Computed values

ZrTiTe4 in P2/m / r²SCAN+D3(BJ) / density of states within about 0.4 eV of the Fermi level 0.383 states/eV per atom
TiWCoCu in Pmmm, no. 47 / HSEsol / density of states within about 0.4 eV of the Fermi level 0.595 states/eV per atom / highest zone-centre vibration of the computed cell 355.0 cm⁻¹
rock salt YS in Fm3̄m, no. 225 / DFT-LDA / density of states within about 0.4 eV of the Fermi level 0.408 states/eV per atom
ScCuAl₂ in C2/m, no. 12 / optPBE-vdW / density of states within about 0.4 eV of the Fermi level 0.540 states/eV per atom
Ir₂SnGeSe₈ in P1̄, no. 2 / HSE06+D3(BJ) / density of states within about 0.4 eV of the Fermi level 0.427 states/eV per atom
Ti₇MnGe₄ in C2/m, no. 12, under biaxial strain of +1.6% in the (001) plane, other dimensions fixed / OFR2 / density of states within about 0.4 eV of the Fermi level 0.744 states/eV per atom
Sr₂Ca₂Ru₄SiGe₃ in I4mm, no. 107 / GGA-PBEsol / density of states within about 0.4 eV of the Fermi level 0.455 states/eV per atom / shear modulus (Hill average) 37.99 GPa / Young's modulus (Hill average) 93.50 GPa / highest zone-centre vibration of the computed cell 370.8 cm⁻¹ / energy of mixing from SrCaRu2Ge2 and SrCaRu2Si2 in the P4mm structure -3.777 meV/atom / Poisson's ratio (Hill average) 0.231
NbRhCoNi₃ in R3m, no. 160 / r²SCAN (remark: not the ground state) / density of states within about 0.4 eV of the Fermi level 0.901 states/eV per atom / spin polarisation near the Fermi level -43.15 % / highest zone-centre vibration of the computed cell 413.3 cm⁻¹ / largest spin moment on one atom 1.740 μB / energy of mixing from NbRhNi4 and NbRhCo4 in the F-43m structure 16.08 meV/atom
Ta2TiSi3C6 in P3m1 / r²SCAN / density of states within about 0.4 eV of the Fermi level 0.290 states/eV per atom
PtPd3Mn4 in I4/mmm / r²SCAN / density of states within about 0.4 eV of the Fermi level 0.331 states/eV per atom / largest spin moment on one atom 4.210 μB
SrMgScPt₂ in F222, no. 22 / HSE / density of states within about 0.4 eV of the Fermi level 0.403 states/eV per atom
YPt2Pd in Cmmm / DFT-LDA / density of states within about 0.4 eV of the Fermi level 0.691 states/eV per atom
spinel MgV₂O₄, -0.8% [001] uniaxial strain / DFT-LDA (remark: not the ground state) / density of states within about 0.4 eV of the Fermi level 0.668 states/eV per atom / spin polarisation near the Fermi level 75.72 % / largest spin moment on one atom 1.940 μB; vs lab value: MgV2O4 (Fd-3m): ordered moment 0.47 μB (for V, the component along c, at a low temperature, by neutron diffraction, on a single crystal)
CuAu-I-type MnNi / HSE (remark: doubtful: it relaxed to a cell whose proportions differ from the given one's by over 8%) / density of states within about 0.4 eV of the Fermi level 0.258 states/eV per atom / highest zone-centre vibration of the computed cell 246.6 cm⁻¹ / largest spin moment on one atom 4.287 μB
V₃Si₂Ge₄ in C2, no. 5 / r²SCAN-L / density of states within about 0.4 eV of the Fermi level 0.496 states/eV per atom / energy of mixing from VGe2 and VSi2 in the P6222 structure 31.25 meV/atom
NaLaVO₄ in P4/nmm, no. 129 / TASK (remark: not the ground state) / density of states within about 0.4 eV of the Fermi level 0.274 states/eV per atom / spin polarisation near the Fermi level 99.98 % / largest spin moment on one atom 1.066 μB
Sr2Mg2PdPtSi4 in C222 / SCAN / density of states within about 0.4 eV of the Fermi level 0.332 states/eV per atom
TiCrSe₂ in P3̄1m, no. 162 / PBEsol+SOC (remark: doubtful) / density of states within about 0.4 eV of the Fermi level 0.727 states/eV per atom / largest spin moment on one atom 3.045 μB / largest orbital moment on one atom, in size 0.019 μB
Pt₃CdAg in P2/m, no. 10 / DFT-LDA / density of states within about 0.4 eV of the Fermi level 0.575 states/eV per atom / energy of mixing from Pt3Ag2 and Pt3Cd2 in the R-3m structure -40.53 meV/atom
Pb₂Ge₃Si₃ in Pm, no. 6 / GGA-PBEsol / density of states within about 0.4 eV of the Fermi level 0.151 states/eV per atom / shear modulus (Hill average) 32.60 GPa / Young's modulus (Hill average) 82.37 GPa / highest zone-centre vibration of the computed cell 381.6 cm⁻¹ / Poisson's ratio (Hill average) 0.263 / longitudinal speed of sound in a polycrystal 4.157 km/s
WTiSn2S8 in C2/m / HSEsol / density of states within about 0.4 eV of the Fermi level 0.313 states/eV per atom
Cd₃HgSb₄As₄ in R3m, no. 160, (0001) biaxial strain, ε = +4.5% / AM05 / density of states within about 0.4 eV of the Fermi level 0.401 states/eV per atom / mean in-plane stress, positive in tension 2.796 GPa
Ni₄Ag in Immm, no. 71 / GGA-PBEsol (remark: doubtful: it relaxed to a cell whose proportions differ from the given one's by over 8%) / density of states within about 0.4 eV of the Fermi level 1.447 states/eV per atom / spin polarisation near the Fermi level -60.59 % / highest zone-centre vibration of the computed cell 292.6 cm⁻¹ / largest spin moment on one atom 0.643 μB
TaWNb₈ in P1̄, no. 2 / BEEF-vdW / density of states within about 0.4 eV of the Fermi level 1.313 states/eV per atom / energy of mixing from WNb4 and TaNb4 in the C2/m structure -5.022 meV/atom
Nb₃VNi₈ in Immm, no. 71 / rVV10 / density of states within about 0.4 eV of the Fermi level 0.686 states/eV per atom
VAg3Au in Cmcm / AM05 (remark: not the ground state; doubtful) / density of states within about 0.4 eV of the Fermi level 0.742 states/eV per atom
Pb₃CdSn₂Se₆ in Amm2, no. 38 / rev-vdW-DF2 / density of states within about 0.4 eV of the Fermi level 0.065 states/eV per atom
Y₅Zn in P4/mmm, no. 123 / r²SCAN / density of states within about 0.4 eV of the Fermi level 1.335 states/eV per atom
W₄AlC in I422, no. 97 / MS-PBEl / density of states within about 0.4 eV of the Fermi level 0.587 states/eV per atom
Ba₁₀SrLa in I4/mmm, no. 139 / PBEsol+SOC / density of states within about 0.4 eV of the Fermi level 1.468 states/eV per atom
Ba3CaFe2Se9 in P3m1 / HSE (remark: not the ground state) / density of states within about 0.4 eV of the Fermi level 0.309 states/eV per atom / spin polarisation near the Fermi level -0.37 % / largest spin moment on one atom 3.725 μB
Ca4InGa5Si2 in Imm2 / optB86b-vdW / density of states within about 0.4 eV of the Fermi level 0.379 states/eV per atom